Simulation summary

We ran HSE06 on PbGeTeO6 in P312 and found that its calculated bandgap energy is 3.46 eV.

We ran r2SCAN on AgMnLi2P2 in I-42d and found that its calculated bandgap energy is 0.00 eV.

When Fe2As (diiron arsenide) in P21/c is calculated with r2SCAN, the calculated bandgap energy is 0.00 eV. When Fe2As (P4/nmm) is measured, the band gap is 0 eV (metallic, no gap).

We ran r2SCAN on FeMnGe in P4/nmm and found that its calculated bandgap energy is 0.00 eV.

When α-lead fluoride is calculated with HSE06, the calculated bandgap energy is 5.55 eV. Experiment gives PbF2 (Fm-3m) a band gap of 5.84 eV (298 K, reflectance).

We ran r2SCAN on Fe(OH)2F in C2221 and found that its calculated bandgap energy is 2.49 eV.

We ran HSE06 on TiGaCu3Se4 in P-43m and found that its calculated bandgap energy is 2.02 eV.

We ran HSE06 on ErSF in P4/nmm (remark: 4f levels left out) and found that its calculated bandgap energy is 2.14 eV.